DFT results

Crystal, Symmetry, Theory, Computed energy gap [eV], measured
BaGeAs2O6, P-3m1, HSE, 3.94, -
silver indium telluride (AgIn5Te8), "P-42m, #111", HSE, 1.09, band gap 1.11 eV (optical)
BiV3O9, C2221, r²SCAN, 2.87, -
Mn2PtO6, Pbcn, r2SCAN+U, 0.89, -